DFT results

Zr₂GaC in #160, (112̄0) surface plane, slab thickness = 6.6 Å | HISS | theoretical energy gap 0.00 eV
Ti₂Pd, slab model of the (101) surface, ~12 Å thick | HISS | electron work function 3.16 eV
A15 W, Cr_W center (12-fold site), 1/32 substitution | HISS | electronic density of states near the Fermi level (within about 0.4 eV) 0.235 states/eV per atom
Rb2NaAs in P63/mmc, (11-20) surface, 10.8 Å film | HSEsol | theoretical energy gap 0.50 eV
BaLaAlS₄ in #11 | DFT (PBEsol) | lattice parameter along the a axis 6.595 Å | unit-cell edge length b 6.578 Å | c-axis lattice parameter 8.462 Å
YIn₃Te₄ in #166, neutral V_Te center (next to 3 In and 3 Y), 32-atom host supercell, chemical potentials taken from the elemental phases | DFT (PBEsol) | defect formation energy 2.65 eV
BeZn2S3 in Imm2, (010) surface, 21.9 Å film | r2SCAN+D3(BJ)-ATM | ionisation energy 6.25 eV
Ga₃Al₅N₄P₄ in #6, neutral V_N center (next to 2 Al and 2 Ga), 32-atom supercell | r2SCAN meta-GGA | mean outward displacement of first-shell atoms from the defect site -0.073 Å | maximum change in position of a host atom 0.409 Å
Co4Ni in Immm | PET-OMat-S (machine-learned potential) | incompressibility 170 GPa
Fe₃S₄ in #12 | TM | electronic density of states near the Fermi level (within about 0.4 eV) 0.565 states/eV per atom | spin polarization near the Fermi level -14.15 % | highest spin magnetic moment among all atomic sites 1.355 Bohr magnetons [expt.: Fe3S4 (Fd-3m): ordered moment 3 μB (for Fe, 10 K, neutron powder diffraction)]
Ba₂Ag in #139 | DFT (PBEsol) | elastic stiffness constant C13 9.30 GPa | elastic stiffness constant C33 26.92 GPa | elastic stiffness constant C44 9.31 GPa | Poisson's ratio (Voigt–Reuss–Hill average) 0.252 | longitudinal sound velocity v_l (polycrystalline) 2.435 km/s | speed of sound (shear waves, polycrystal) 1.403 km/s
Hf₂PtS₄Se₂ in #156 | rVV10 | incompressibility 41 GPa
enargite-type Cu₃PS₄ | HSE06 hybrid DFT | lattice parameter along the a axis 7.294 Å | unit-cell edge length b 6.347 Å | c-axis lattice parameter 6.082 Å [expt.: a = 7.282, b = 6.339, c = 6.075 Å (diffraction, on the paper's own axes)]
ideal β-cristobalite SiO₂ | LAK (remark: doubtful) | harmonic average of the effective mass of holes over crystal directions 1.554 m_e
Mg₃BN₃ in #123, Pt_B center, 1/8 substitution | DFT-LDA (remark: doubtful: the moment doesn't fit the electron count, so bands are partly filled on this k-mesh) | theoretical largest gap near E_F 0.999 eV | theoretical occupied-unoccupied gap 0.000 eV
RbFeO6I in P312 | DFT (PBEsol) | V/N 15.4 Å³/atom
MnFe₃Co in #44, (010) surface plane, slab thickness = 3.5 Å | HSE06 hybrid DFT (remark: doubtful: the result may owe much to the strain of another method's geometry) | highest spin magnetic moment among all atomic sites 3.981 Bohr magnetons
LiFePO4 in Cmcm, Ga substituting for Fe, 1 in 4 | r2SCAN meta-GGA | lattice parameter along the a axis 5.535 Å | unit-cell edge length b 8.232 Å | c-axis lattice parameter 6.084 Å | average distance from the impurity site to the 6 nearest atoms 2.029 Å | change in average atomic volume -1.678 %
GdPtSi in I41md, (110) surface, 11.6 Å film | HSE06 hybrid DFT | electron work function 3.82 eV
Ca₃AuAl₃Ge₂ in #157, neutral Bᵢ center, 27-atom host supercell, chemical potentials taken from the elemental phases | r2SCAN meta-GGA | defect formation energy 2.04 eV
RbKGa2H2 in Cm | r2SCAN meta-GGA | density ρ 3.200 g/cc | mean K–neighbor distance (4 nearest neighbors) 2.852 Å | mean Rb–neighbor distance (4 nearest neighbors) 2.809 Å
KZn₄P₃ in #166, (112̄0) surface plane, slab thickness = 10.0 Å | DFT (PBEsol) | ionisation energy 4.20 eV
LaIr₂GaGe in #129, (100) surface plane, slab thickness = 12.6 Å | r2SCAN meta-GGA | electronic density of states near the Fermi level (within about 0.2 eV) 0.511 states/eV per atom
1T-PtSe₂ | HSE06+D3(BJ) | electronic density of states near the Fermi level (within about 0.4 eV) 0.131 states/eV per atom